Compound & Symmetry & Case & Theory & Result & measured \\
\hline
monoclinic YSc4InN6 & C2/m, No. 12 & ε_biax = +2.4% in the (001) plane, all other strains zero & r2SCAN meta-GGA & mean NN distance 2.274 angstrom; shortest Y–neighbor distance in the first coordination shell 2.343 angstrom; maximum first-shell bond length around yttrium 2.416 angstrom & - \\
CrNbO4 & I41md & - & r2SCAN meta-GGA & total magnetic moment per atom 0.50 μB per atom & - \\
cubic AlP & - & - & DFT (PBEsol) & polycrystalline shear modulus in the Voigt-Reuss-Hill approximation 46.04 GPa; Hill-averaged Young's modulus 117.3 GPa; elastic tensor component C11 128.0 GPa; elastic tensor component C12 66.07 GPa; elastic tensor component C44 60.11 GPa & - \\
hexagonal KCa4AsO3 & P-6m2, No. 187 & - & DFT (PBE) & V/N 24.5 Å³/atom & - \\
tetragonal GaSb & P4/mmm, No. 123 & external pressure of 3 GPa & DFT (PBE) & electronic density of states near the Fermi level (within about 0.2 eV) 0.463 states/eV per atom & - \\
Ag3Cu3In2 & Pmm2 & - & AM05 & V/N 16.1 Å³/atom & - \\
monoclinic BaTeO3 & P21/m, No. 11 & - & DFT (PBEsol) & unit-cell edge length a 4.509 angstrom; lattice parameter b 5.948 angstrom; lattice parameter c 7.029 angstrom; ρ_calc 5.734 g/cm3; mean NN distance 2.053 angstrom; angle between the a and c axes of the conventional cell 106.0 deg & a = 4.633, b = 5.943, c = 7.104 Å (X-ray diffraction, on the paper's own axes) \\
orthorhombic MgAg2 & Cmcm, No. 63 & - & PET-OMAD-S (machine-learned potential) & relative energy vs. the C2/m polymorph -67.46 meV atom⁻¹ & - \\
VAlO3 & R32 & - & LAK & total magnetic moment per atom 0.40 μB per atom & - \\
tetragonal GeO & P4/nmm, No. 129 & external pressure of 1.5 GPa & rev-vdW-DF2 & computed minimum direct band gap 1.863 eV & - \\
RbO3Br & R3m & - & PET-MAD-S 1.6 (machine-learned potential) & V/N 18.1 Å³/atom & - \\
trigonal Mo2SeTe3 & P3m1, No. 156 & under uniaxial strain of -1% in the [0001] direction & vdW-DF2 & computed bandgap 0.40 eV & - \\